Calculated properties

Rb2KInF6 [R3]
functional: r²SCAN
enthalpy of formation: -2.97 eV/atom

Mg4MnS5 [I4/mmm, No. 139]
functional: r²SCAN
enthalpy of formation: -1.55 eV/atom

Sr6Mn5Re6O32 [R-3]
functional: r²SCAN
enthalpy of formation: -2.25 eV/atom

Pd2In3 [P-3m1]
functional: r²SCAN
enthalpy of formation: -0.56 eV/atom
experimental value: formation enthalpy = -285 kJ/mol (at 300 K, by direct drop calorimetry)

Cs3AgAu2Sb2 [C2/m, No. 12]
functional: r2SCAN+rVV10
enthalpy of formation: -0.52 eV/atom

La4Ti3O9S3 [P4/nmm, No. 129]
functional: r2SCANh
enthalpy of formation: -3.27 eV/atom

KAuTe [Ibam, No. 72]
functional: r²SCAN
enthalpy of formation: -0.73 eV/atom

RbYSe2 [R-3m, No. 166]
functional: r²SCAN
enthalpy of formation: -2.03 eV/atom

12R-Cs2NaCrF6
functional: PBE
enthalpy of formation: -2.82 eV/atom

TmSbTe [P4/nmm, No. 129]
functional: PBE
enthalpy of formation: -1.03 eV/atom

K3ScCl6 [P21/c, No. 14]
functional: r2SCAN+rVV10
enthalpy of formation: -2.42 eV/atom

La2I2Br [R-3m, No. 166]
functional: r2SCAN+rVV10
enthalpy of formation: -1.59 eV/atom

half-Heusler TiRuSb
functional: PBE
enthalpy of formation: -0.43 eV/atom

Th2Cu2ZnGe [P-6m2, No. 187]
functional: r²SCAN
enthalpy of formation: -0.41 eV/atom

AgTe [Cmcm, No. 63]
functional: r²SCAN
enthalpy of formation: 0.03 eV/atom

LiNiRuO4 [Imma]
functional: r2SCAN+U
enthalpy of formation: -1.46 eV/atom

Nb5C4 [P-3m1, No. 164], without spin polarization
functional: PBE
enthalpy of formation: -0.55 eV/atom

Be13Al [Fm-3c, No. 226]
functional: r2SCAN+rVV10
enthalpy of formation: 0.11 eV/atom

PtBi2 [P31m]
functional: PBE
enthalpy of formation: -0.22 eV/atom

Ca(OH)2 [Pca21, No. 29]
functional: r2SCAN+D3
enthalpy of formation: -2.02 eV/atom
experimental value: Ca(OH)2 (P-3m1): formation enthalpy = -986.1 kJ/mol (298.15 K, assessed experimental reference value)

Cs2Tl4SbF9 [P1]
functional: r2SCAN+rVV10
enthalpy of formation: -2.35 eV/atom

TiSnS3 [R-3, No. 148]
functional: r2SCAN+rVV10
enthalpy of formation: -1.03 eV/atom

CsRbK2Pt2 [P-3m1, No. 164]
functional: r2SCAN+rVV10
enthalpy of formation: -0.01 eV/atom

Mg2NiMn3O8 [C2/m, No. 12]
functional: r²SCAN
enthalpy of formation: -2.19 eV/atom

Cs2CdBr4 [Ama2]
functional: PBE
enthalpy of formation: -1.45 eV/atom

Pt3SbSe5 [R3, No. 146]
functional: r²SCAN
enthalpy of formation: -0.42 eV/atom

Cs3MgH5 [I4/mcm, No. 140]
functional: r²SCAN
enthalpy of formation: -0.32 eV/atom

Sr2P2S6 [P21/c, No. 14]
functional: r²SCAN
enthalpy of formation: -1.33 eV/atom

MnBeP [Pnma, No. 62]
functional: r²SCAN
enthalpy of formation: -0.26 eV/atom

CsZnScSe3 [Cmcm]
functional: r2SCAN+rVV10
enthalpy of formation: -1.56 eV/atom

Y2Ir2In [P4/mbm, No. 127]
functional: PBE
enthalpy of formation: -0.67 eV/atom

Gd2OCl4 [P21/m]
functional: r2SCAN+rVV10
enthalpy of formation: -2.97 eV/atom